Computed values

When Sr2HfSnO6 (C2/m, monoclinic) is calculated with DFT (r2SCAN), the theoretical minimum direct band gap is 4.609 eV. When ordered Sc0.5Al0.5N (P3m1, trigonal) is calculated with DFT (PBEsol), the theoretical minimum direct band gap is 2.880 eV. When CdHgS2 (R3m) (+2.4% biaxial strain in the (0001) plane, other dimensions held) is calculated with revPBE, the theoretical minimum direct band gap is 0.189 eV. We ran RPBE on ordered Cd0.5Zn0.5S0.75Se0.25 (Pm, monoclinic) and found that its theoretical minimum direct band gap is 1.142 eV. We ran rev-vdW-DF2 on calcium nitride bromide (R-3m, rhombohedral) (+0.75% (0001) biaxial strain) and found that its theoretical minimum direct band gap is 2.375 eV. When gallium phosphide (P-6m2, hexagonal) (under an applied pressure of 1.5 GPa) is calculated with hybrid DFT (HSE06), the theoretical minimum direct band gap is 1.692 eV. As measured, GaP (F-43m) at ambient pressure has a smallest direct gap of 2.78 eV (E0 end point of the alloy series). We ran hybrid DFT (HSE06) on cesium lead iodide dibromide (P4/mmm, tetragonal) and found that its theoretical minimum direct band gap is 1.987 eV. We ran GFN1-xTB (tight binding) on wurtzite Si0.5Ge0.5 and found that its theoretical minimum direct band gap is 1.050 eV. When ZrSi5N8 (Pm, monoclinic) (-0.8% (100) biaxial strain) is calculated with HSE06@PBE, the theoretical minimum direct band gap is 4.038 eV. When ordered Ga0.5Al0.5As (Cm, monoclinic) ((100)-plane biaxial strain: +1.6%, cell clamped out of plane) is calculated with WC, the theoretical minimum direct band gap is 0.844 eV. We ran SCAN on wurtzite beryllium telluride (+1.5% uniaxial deformation along [11-20], cell otherwise fixed) and found that its theoretical minimum direct band gap is 2.970 eV. When unstrained BeTe (F-43m) is measured, the smallest direct gap is 4.2 eV. We ran r2SCAN+rVV10 on h-boron nitride (P63/mmc, hexagonal) (under an applied pressure of 3 GPa) and found that its theoretical minimum direct band gap is 3.872 eV. When BN (hexagonal (layered), P63/mmc) is measured, the smallest direct gap is 6.42 eV (film, 300 K, photocurrent excitation spectroscopy). When magnesium tin nitride (Pna21, orthorhombic) is calculated with DFT (PBEsol), the theoretical minimum direct band gap is 1.116 eV. Experimentally, MgSnN2 (alloy, Fm-3m) has a band gap of 2.3 eV. When SiGe5 (I-4m2) is calculated with HSE06@PBE, the theoretical minimum direct band gap is 0.986 eV. When ordered Ga0.75Al0.25N (P3m1, trigonal) (-0.5% (0001) biaxial strain) is calculated with GW (G0W0 from PBEsol), the theoretical minimum direct band gap is 3.844 eV. Measurements on Ga0.75Al0.25N (alloy, P63mc) find a band gap of 3.95 eV (film, 106 nm, 300 K, spectroscopic ellipsometry). We ran HSE06@PBE on CaCdAsI (Pmm2, orthorhombic) and found that its theoretical minimum direct band gap is 2.050 eV. We ran DFT (LDA) on lithium tetrabromogallate (Cmmm, orthorhombic) and found that its theoretical minimum direct band gap is 1.010 eV. When magnesium germanium arsenide (Pna21, orthorhombic) is calculated with vdW-DF-cx, the theoretical minimum direct band gap is 0.607 eV. When KNbO3 (P4mm) is calculated with DFT (LDA), the theoretical minimum direct band gap is 2.400 eV. When Na4PbO3 (Cc, monoclinic) is calculated with DFT (LDA), the theoretical minimum direct band gap is 2.286 eV. We ran GW (G0W0 from PBE) on marcasite-type osmium diphosphide (-2% [100] uniaxial strain) and found that its theoretical minimum direct band gap is 1.023 eV. We ran DFT (r2SCAN) on SnSi2Ge3 (I-4m2, tetragonal) and found that its theoretical minimum direct band gap is 0.437 eV. We ran DFT (PBEsol) on In6P5As (C222, orthorhombic) (+2% (001) biaxial strain) and found that its theoretical minimum direct band gap is 0.169 eV. When MgCdZnO3 (P-3m1, trigonal) (-1% (11-20) biaxial strain) is calculated with hybrid DFT (HSE06), the theoretical minimum direct band gap is 2.629 eV. We ran PW91 on ordered Hf0.25Zr0.75O2 (I-42m, tetragonal) (-3.6% (001) biaxial strain) and found that its theoretical minimum direct band gap is 4.434 eV. We ran DFT (PBEsol) on HfSn3O8 (Pm, monoclinic) (lattice parameters set to HfTi3O8 values) and found that its theoretical minimum direct band gap is 2.396 eV. When Al2AsSb (R3m) is calculated with rSCAN, the theoretical minimum direct band gap is 0.776 eV. When ordered GaSb0.25P0.75 (P-43m, cubic) (lattice parameters set to Al4SbP3 values) is calculated with DFT (PBE), the theoretical minimum direct band gap is 0.344 eV. When ordered K0.5Na0.5ZnF3 (Fm-3m, cubic) (under an applied pressure of 9 GPa) is calculated with DFT (PBE), the theoretical minimum direct band gap is 3.581 eV. When Pb3SnNb2O9 (P-3m1) is calculated with PBE0, the theoretical minimum direct band gap is 3.059 eV. We ran GW (G0W0 from PBE) on PtOS (P3m1, trigonal) and found that its theoretical minimum direct band gap is 1.712 eV. We ran HSE03 on wurtzite InN (P63mc) (-1.2% biaxial strain in the (0001) plane) and found that its theoretical minimum direct band gap is 0.394 eV. Experiment gives unstrained InN (P63mc) a band gap of 0.7 eV (300 K, direct).